- Hg2STe (#156), uniaxial strain ε = +1% along [0001]: PW91 average volume per atom 32.0 A^3/atom
- silver tin phosphide Ag3SnP7 (#11), +2% biaxial strain parallel to (001): r²SCAN average volume per atom 20.7 A^3/atom [lab value: unstrained Ag3SnP7 (P21/m): volume = 19.82 Å³/atom (diffraction)]
- strontium calcium tin oxide SrCaSn2O6 (#123): GGA-PBE average volume per atom 13.7 A^3/atom
- SiO2 (silica) (#40), +2% biaxial strain parallel to (100): WC average volume per atom 16.1 A^3/atom [lab value: unstrained SiO2 (P3121): volume = 12.56 Å³/atom (diffraction)]